First-principles data

| Compound | Symmetry | Case | Functional | Remark | Result | measured |
|---|---|---|---|---|---|---|
| MoWS4 | - | nanosheet | DFT-PBEsol | - | lattice constant a 3.144 Å; average nearest-neighbor distance 2.394 Å; height difference Δz between the highest and lowest atoms 3.127 Å; mean interatomic distance between molybdenum and its 6 nearest neighbouring atoms 2.395 Å; mean interatomic distance between tungsten and its 6 nearest neighbouring atoms 2.396 Å | - |
| L10 NiFe | P4/mmm | (101) surface, 8.2 Å film | DFT (LDA) | - | net spin moment 1.69 μB/atom | - |
| tetragonal LaZnSbO | No. 129 | (100)-oriented surface, thickness t = 4.2 Å | DFT-PBEsol | - | IP 3.57 eV | - |
| WMoN2 | P63/mmc | Sb substituting for W, 1 in 8 | DFT-PBE | doubtful: it includes the strain energy of another functional's geometry | substitution energy 5.05 eV | - |
| paraguanajuatite (bismuth selenide) | - | nanosheet, 1 monolayer | PBEsol+D3(BJ) | - | CBM depth below vacuum 5.10 eV | - |
| orthorhombic GeCu2O4 | No. 70 | Sb incorporated on the Cu sublattice (SbCu), on 1 of 8 sublattice sites | PBEsol0 | doubtful: the moment doesn't fit the electron count, so bands are partly filled on this k-mesh | calculated largest spacing between adjacent energy levels near the Fermi level 1.312 eV; calculated energy separation between the highest filled and lowest empty states 0.000 eV; cell spin magnetic moment 0.500 Bohr magnetons; maximum local spin moment 0.737 Bohr magnetons | - |
| trigonal HfTa2C3 | No. 164 | - | PET-MAD-S 1.6 (machine-learned potential) | - | second-order elastic constant C44 202.3 GPa | - |
| hexagonal Sc2SeTe2 | No. 187 | neutral Se antisite on the Te site (SeTe), 35-atom supercell | DFT-PBE | - | mean outward NN displacement Δr around the defect -0.126 Å; largest displacement magnitude among host-lattice atoms 0.484 Å | - |
| GeO | P4/nmm | - | rev-vdW-DF2 | - | electron effective mass 0.34 mₑ | - |
| alpha-GeSe | Pnma | sheet, 2 layers | DFT-PBE | - | IP 4.50 eV | GeSe (orthorhombic (GeS-type, Pnma)): ionisation energy = 5.47 eV (photoemission) |
| hexagonal titanium aluminide | No. 187 | (11-20)-oriented surface, thickness t = 5.7 Å | DFT-PBEsol | - | workfunction 3.54 eV | - |
| zinc-blende ZnSe | F-43m | (110) surface, 10.0 Å film | DFT-PBE | doubtful: it includes the strain energy of another functional's geometry | surface energy 0.39 J/m2 | surface energy = 0.6 J/m² ((110) face, fracture energy, fracture experiments) |
| CsSnI2Br perovskite | No. 123 | - | DFT-PBEsol | doubtful: the cell and its end members may not have kept one structure | energy of mixing ΔE_mix (reference states: CsSnI3 and CsSnBr3, both in space group Pm-3m) 2.825 meV per atom | - |
| hexagonal Mo3TlTe3 | No. 176 | (0001)-oriented surface, thickness t = 9.1 Å | DFT-PBEsol | - | IP 4.54 eV | - |
| bismuth sulfide | - | nanosheet | HSE06@PBE | - | CBM depth below vacuum 4.26 eV | - |
| rhombohedral Pb2SeTe | No. 166 | - | DFT-r2SCAN | - | calculated largest spacing between adjacent energy levels near the Fermi level 0.762 eV; calculated energy separation between the highest filled and lowest empty states 0.762 eV | PbSe0.5Te0.5 (alloy, Fm-3m): band gap = 0.3 eV (300 K, optical gap) |
| InGa2Al3N6 | Cm | - | PET-MAD-S 1.6 (machine-learned potential) | - | cell volume per atom 11.5 A^3/atom | - |
| rhombohedral Mg2TiGeO6 | No. 146 | - | SevenNet-0 (machine-learned potential) | - | cell volume per atom 10.3 A^3/atom | - |
| cubic Al12AgAu3 | No. 229 | - | DFT-PBE | - | cell volume per atom 16.7 A^3/atom | - |
| InGaSe2 | - | Pb incorporated on the Ga sublattice (PbGa) in a sheet, on 1 of 9 sublattice sites | DFT-PBE | doubtful | cell spin magnetic moment 0.497 Bohr magnetons; maximum local spin moment 0.098 Bohr magnetons | - |
| tetragonal Al3As2Sb | No. 119 | - | DFT-PBE | - | calculated largest spacing between adjacent energy levels near the Fermi level 1.090 eV; calculated energy separation between the highest filled and lowest empty states 1.090 eV | - |
| rhombohedral PdPtTe2 | No. 160 | - | DFT-PBE | - | E_form -0.31 eV/atom | - |
| Li2O | Fm-3m | - | SevenNet-l3i5+D3(BJ) (machine-learned potential) | - | cell volume per atom 7.8 A^3/atom | volume = 8.18 Å³/atom (diffraction) |
| antifluorite sodium oxide | - | (111)-oriented surface, thickness t = 19.2 Å | DFT-r2SCAN | - | IP 3.16 eV | - |